Computed values

## Y2Se2Te (space group I-4m2, #119), at 4 gigapascals
DFT (PBE) results
calculated Eg: 0.3 eV

## silver titanium cobalt carbide AgTiCo6C2 (space group P4/mmm, #123)
DFT (r2SCAN) results
remark: doubtful
formation energy: 0.0 eV atom⁻¹

## Mg2Cd2ZnHgTe6 (space group C2, #5), (100)-plane biaxial strain: +0.5%
DFT-LDA results
effective mass of electrons: 0.08 m_0

## Fe4AsP (space group P4mm, #99), (001)-plane biaxial strain: -2.4%
revPBE results
average DOS within approximately ±0.4 eV of the Fermi level: 0.963 states/eV per atom
highest spin moment of any atom: 1.731 Bohr magnetons

## titanium vanadium oxide TiVO4, 2D sheet, both in-plane lattice constants changed by +0.8%
DFT (PBE) results
workfunction: 6.3 eV

## magnesium tin oxide MgSn5O6 (space group P4mm, #99), (001)-plane biaxial strain: +0.75%
PBE+D3(BJ) results
calculated Eg: 0.6 eV

## W4S3Se4Te (space group Cm, #8), +0.8% axial strain in the [010] direction
r2SCAN+rVV10 results
calculated lowest direct bandgap: 1.256 eV

## InSbTe3, 2D sheet, uniaxial ε = +1% along the shortest lattice translation
DFT (PBE) results
nearest-neighbor distance averaged over all atoms: 2.950 angstrom
thickness between the outermost atoms: 7.140 angstrom
d_min(In–first shell): 2.895 angstrom
distance from In to its farthest first-shell neighbor: 3.295 angstrom
in-plane transverse strain: -0.483 %

## diamond (C)
r2SCAN+D3(BJ)-ATM results
mean high-frequency relative permittivity: 5.772
long-wavelength index of refraction (isotropic average): 2.402
birefringence (ne − no): 0.000
measured: electronic permittivity 5.5 (diamond, 300 K), refractive index 2.42 (diamond, average index); C (graphite, P63/mmc): size of the birefringence 0.5 (single crystal)

## cadmium zinc selenide CdZnSe2 (space group P3m1, #156)
PBE+D3 results
remark: without LO-TO splitting
maximum zone-center phonon frequency (no LO-TO splitting): 211 cm-1

## SnSiO4 (space group C2221), -2% biaxial strain in the (001) plane
HSE06@PBE results
calculated Eg: 4.8 eV

## zinc-blende CdSe (space group F-43m, #216), under +1.5% shear between [001] and [110]
DFT (PBEsol) results
strain energy per atom: 0.444 meV/atom
τ_shear: 0.335 GPa

## tetragonal rutile SnO2, (110)-plane biaxial strain: +1.2%
DFT (PBE) results
remark: without LO-TO splitting
maximum zone-center phonon frequency (no LO-TO splitting): 665 cm-1
measured: unstrained SnO2 (rutile, P42/mnm): highest zone-centre phonon 782 cm⁻¹ (single crystal, B2g, Raman active)

## gold aluminum fluoride AuAlF4 (space group Cmmm, #65), constrained to the AgAlF4 lattice
DFT (PBEsol) results
remark: doubtful
reciprocal of the direction-averaged inverse hole effective mass: 1.678 m_0

## scandium indium gallium oxide ScInGa2O6 (space group R3, #146), R3 configuration, 46% heteroatomic pairs
DFT (PBEsol) results
calculated Eg: 2.6 eV

## bismuth iridium cobalt oxide Bi2IrCoO6 (space group P4mm, #99)
DFT (r2SCAN) results
average DOS within approximately ±0.2 eV of the Fermi level: 0.387 states/eV per atom
spin polarization near the Fermi level: -70.74 %
highest spin moment of any atom: 2.702 Bohr magnetons

## SnGeS2 (space group Pmn21, #31)
rVV10 results
formation energy: -0.5 eV atom⁻¹

## WSiGe (space group P3212, #153)
DFT (PBEsol) results
Voigt–Reuss–Hill shear modulus: 130.3 GPa
E_VRH: 324.2 GPa
second-order elastic constant C11: 379.6 GPa
second-order elastic constant C12: 86.05 GPa
second-order elastic constant C13: 143.6 GPa
second-order elastic constant C33: 404.0 GPa

## cadmium nickel chloride CdNiCl4 (space group C2/m, #12), +2.4% axial strain in the [010] direction
rVV10 results
magnetization M: 0.3 Bohr magnetons per atom

## indium gallium aluminum arsenide In2GaAl2As5 (space group R3m, #160)
PET-MAD-S 1.6 (machine-learned potential) results
wavenumber of the lowest-lying optical phonon at the Brillouin zone centre (negative if imaginary): 36.26 cm-1

## tungsten tantalum oxide WTa3O8 (space group Cmmm, #65), (001)-plane biaxial strain: +2%
revPBE results
average DOS within approximately ±0.4 eV of the Fermi level: 0.421 states/eV per atom

## TiTaO4 (space group Cmmm), at 2.5 GPa
LDA+U results
average DOS within approximately ±0.2 eV of the Fermi level: 0.460 states/eV per atom
spin polarization near the Fermi level: 53.17 %
highest spin moment of any atom: 0.411 Bohr magnetons

## hcp La
DFT-LDA results
average DOS within approximately ±0.2 eV of the Fermi level: 1.673 states/eV per atom
average electron speed at the Fermi level: 3.992 10⁵ m/s

## vacancy-ordered double perovskite Cs2PtI6
DFT (PBE) results
bulk modulus B: 14 GPa

## Pb3Al (space group P-6m2)
DFT (PBE) results
remark: doubtful
c-axis length: 10.61 angstrom

## zinc-blende SiGe, at 2 gigapascals
DFT (r2SCAN) results
enthalpy relative to the wurtzite phase: -14.28 meV/atom

## ZnSiO3 (space group Imm2)
PBEsol+D3 results
reciprocal of the direction-averaged inverse hole effective mass: 0.979 m_0

## In6Ga2Se5S3 (space group Pm, #6), (001)-plane biaxial strain: -0.8%
DFT-LDA results
calculated lowest direct bandgap: 0.634 eV

## alpha-CsSnI3 (space group Pm-3m, #221), -0.8% axial strain in the [001] direction
DFT (r2SCAN) results
volume: 48 Å³ per atom
measured: unstrained CsSnI3 (Pnma): volume 43.59 Å³/atom (300 K, diffraction)

## SnBr4 (space group P21/c)
r2SCAN+D3(BJ) results
remark: doubtful
reciprocal of the direction-averaged inverse hole effective mass: 1.429 m_0

## NaTl-type LiGa
DFT (PBEsol) results
calculated density: 4.398 g cm⁻³
nearest-neighbor distance averaged over all atoms: 2.659 angstrom
a: 6.141 angstrom
mean bond length between the Ga site and its 8 nearest neighbours: 2.659 angstrom
measured: a = 6.169 Å (diffraction)

## fcc Ca (space group Fm-3m, #225)
DFT (PBEsol) results
volume: 41 Å³ per atom
measured: volume 43.93 Å³/atom (298 K, diffraction)